{"compound": "RbHg2InTe4", "space_group": "I222, #23", "system": "neutral mercury-on-indium antisite, 32-atom simulation cell", "method": "DD-r²SCANH", "calculated widest gap near the Fermi level [eV]": 1.435, "largest spin moment on one atom [μB]": 0.151}
{"compound": "melilite-type Sr2MnGe2OS6", "system": "antimony atom occupying a germanium lattice site, 1-in-8 replacement", "observed": "undoped Sr2MnGe2OS6 (P-421m): band gap 3.51 eV (optical)", "method": "DD-r²SCANH", "remark": "not the ground state; doubtful", "calculated widest gap near the Fermi level [eV]": 1.999}
{"compound": "HfGeO4", "space_group": "P21212", "system": "neutral O interstitial, 24-atom cell", "method": "mBEEF", "calculated widest gap near the Fermi level [eV]": 3.477, "calculated gap between filled and empty levels [eV]": 3.477}
{"compound": "powellite (CaMoO4)", "system": "rhodium atom occupying a calcium lattice site, 1-in-8 replacement", "observed": "undoped CaMoO4 (I41/a): band gap 4.76 eV (single crystal, optical absorption edge)", "method": "DFT-HSE06", "calculated widest gap near the Fermi level [eV]": 3.003, "calculated gap between filled and empty levels [eV]": 3.003, "net spin moment of the cell [μB]": 3, "largest spin moment on one atom [μB]": 2.460}
{"compound": "MgZnS2", "space_group": "Pna21", "system": "neutral Zn-on-Mg antisite, 32-atom cell", "method": "DSH", "calculated widest gap near the Fermi level [eV]": 4.651, "calculated gap between filled and empty levels [eV]": 4.651}
{"compound": "Cs2AgInCl6", "space_group": "I4/mmm", "method": "DFT (LDA)", "calculated widest gap near the Fermi level [eV]": 0.683, "calculated gap between filled and empty levels [eV]": 0.683}
{"compound": "Al7GeC4O4", "space_group": "Cm, #8", "system": "short dopant–dopant distance", "method": "DFT-r2SCAN", "calculated widest gap near the Fermi level [eV]": 0.602, "calculated gap between filled and empty levels [eV]": 0.000}
{"compound": "KMgAgSe2", "space_group": "C2/m, #12", "method": "GAM", "calculated widest gap near the Fermi level [eV]": 1.677, "calculated gap between filled and empty levels [eV]": 1.677}
{"compound": "LiLa2RuO6", "space_group": "P21/c, #14", "system": "neutral oxygen interstitial, 40-atom simulation cell", "method": "DFT-HSE06", "remark": "not the ground state", "calculated widest gap near the Fermi level [eV]": 2.318, "calculated gap between filled and empty levels [eV]": 2.318, "net spin moment of the cell [μB]": 12, "largest spin moment on one atom [μB]": 1.807}
{"compound": "InGaN2", "space_group": "Pc, #7", "system": "carbon atom occupying a nitrogen lattice site (site 3 of 4), 1-in-16 replacement", "observed": "In0.5Ga0.5N (alloy, wurtzite, P63mc): band gap 1.75 eV (film, 295 K, optical absorption)", "method": "DFT-r2SCAN", "calculated widest gap near the Fermi level [eV]": 0.814, "calculated gap between filled and empty levels [eV]": 0.000}
{"compound": "InNH5OF4", "space_group": "P-1, #2", "method": "GW (G₀W₀@r²SCAN)", "calculated widest gap near the Fermi level [eV]": 8.646, "calculated gap between filled and empty levels [eV]": 8.646}
{"compound": "YScAl2N4", "space_group": "P2/m, #10", "method": "DFT-HSE06", "calculated widest gap near the Fermi level [eV]": 1.682, "calculated gap between filled and empty levels [eV]": 1.682}
{"compound": "KSb2Se4", "space_group": "P-1", "system": "S substituting for Se (site 1 of 4), 1 in 16", "method": "HLE17", "calculated widest gap near the Fermi level [eV]": 1.421, "calculated gap between filled and empty levels [eV]": 1.421}
{"compound": "CaIrO3-type MgGeO3", "system": "indium atom occupying a germanium lattice site, 16.7% In doping", "observed": "undoped MgGeO3 (Pbca): optical gap 5.68 eV (polycrystal, 295 K, diffuse reflectance)", "method": "DFT-PBEsol", "calculated widest gap near the Fermi level [eV]": 2.307, "calculated gap between filled and empty levels [eV]": 0.000}
{"compound": "RhSbS3", "system": "nanosheet", "method": "DFT-HSE06", "calculated widest gap near the Fermi level [eV]": 1.082, "calculated gap between filled and empty levels [eV]": 1.082}
{"compound": "HfZr2S6", "system": "tantalum atom occupying a hafnium lattice site in a sheet, 1-in-4 replacement", "method": "DFT-HSE06", "calculated widest gap near the Fermi level [eV]": 1.383}
{"compound": "Rb2CaMgSb2", "space_group": "P-4m2, #115", "system": "neutral antimony vacancy, 24-atom simulation cell", "method": "DFT-HSE06", "remark": "doubtful: the run may have ended in a false, metastable or unconverged electronic or spin state", "calculated widest gap near the Fermi level [eV]": 0.355, "calculated gap between filled and empty levels [eV]": 0.000, "net spin moment of the cell [μB]": 0.000, "largest spin moment on one atom [μB]": 0.000}
{"compound": "MgHgSi2P4", "space_group": "I-4, #82", "method": "r²SCAN+SOC", "calculated widest gap near the Fermi level [eV]": 1.794, "calculated gap between filled and empty levels [eV]": 1.794}
{"compound": "HfSn3S6Se2", "space_group": "P3m1", "system": "neutral Se-on-S antisite (site 5 of 6), 36-atom cell", "method": "HSE06+D3(BJ)", "calculated widest gap near the Fermi level [eV]": 1.176, "calculated gap between filled and empty levels [eV]": 1.176}
{"compound": "HgP2", "space_group": "P63/mmc, #194", "method": "DFT-r2SCAN", "remark": "doubtful", "calculated widest gap near the Fermi level [eV]": 0.366, "calculated gap between filled and empty levels [eV]": 0.366}
{"compound": "RbAgI2", "space_group": "I-4m2", "method": "DD-r²SCANH", "calculated widest gap near the Fermi level [eV]": 4.464, "calculated gap between filled and empty levels [eV]": 4.464}
{"compound": "YWN3", "space_group": "Cmcm, #63", "system": "neutral tungsten interstitial, 30-atom simulation cell", "method": "B3PW91", "remark": "doubtful", "calculated widest gap near the Fermi level [eV]": 1.400}
{"compound": "Cs2Hg3I8", "space_group": "Cm", "system": "neutral I vacancy (site 2 of 5), 26-atom cell", "method": "WC", "calculated widest gap near the Fermi level [eV]": 0.933, "calculated gap between filled and empty levels [eV]": 0.210}
{"compound": "Al2PSb", "space_group": "I-42d, #122", "system": "germanium atom occupying an antimony lattice site, 1-in-10 replacement", "method": "DFT-HSE06", "calculated widest gap near the Fermi level [eV]": 1.651, "calculated gap between filled and empty levels [eV]": 0.000}
{"compound": "orthorhombic CaGe2O5", "system": "bismuth atom occupying a calcium lattice site, 1-in-4 replacement", "method": "DFT-r2SCAN", "calculated widest gap near the Fermi level [eV]": 2.792, "calculated gap between filled and empty levels [eV]": 0.000}
{"compound": "W3MoS5Te3", "space_group": "Pm, #6", "system": "neutral tellurium vacancy (site 2 of 3), 24-atom simulation cell", "method": "DFT-HSE06", "calculated widest gap near the Fermi level [eV]": 0.258, "calculated gap between filled and empty levels [eV]": 0.111}
{"compound": "InGaZnO4", "space_group": "R3m, #160", "observed": "InGaZnO4 (phase not stated): band gap 3.4 eV", "method": "PBE0", "calculated widest gap near the Fermi level [eV]": 3.732, "calculated gap between filled and empty levels [eV]": 3.732}
{"compound": "Fr2TaOCl5", "space_group": "I4mm, #107", "method": "DFT-HSE06", "calculated widest gap near the Fermi level [eV]": 4.178, "calculated gap between filled and empty levels [eV]": 4.178}
{"compound": "alpha-SrSiO3", "space_group": "C2/c", "system": "Nb substituting for Si (site 2 of 2), 1 in 6", "method": "r²SCAN0", "remark": "doubtful", "calculated widest gap near the Fermi level [eV]": 3.449}
{"compound": "CaAgTaS4", "space_group": "Cmcm, #63", "system": "sodium atom occupying a calcium lattice site, 1-in-4 replacement", "method": "vdW-DF-cx", "calculated widest gap near the Fermi level [eV]": 1.790, "calculated gap between filled and empty levels [eV]": 0.000}
{"compound": "CuAlS2", "space_group": "P-4m2", "observed": "CuAlS2 (chalcopyrite, I-42d): band gap 3.49 eV (300 K, direct, electroreflectance)", "method": "SCAN+rVV10", "calculated widest gap near the Fermi level [eV]": 1.922, "calculated gap between filled and empty levels [eV]": 1.922}
{"compound": "Si7C4Ge3", "space_group": "R3, #146", "system": "nitrogen atom occupying a carbon lattice site (site 2 of 2), 6.25% N doping", "method": "HLE17", "calculated widest gap near the Fermi level [eV]": 1.277, "calculated gap between filled and empty levels [eV]": 0.000}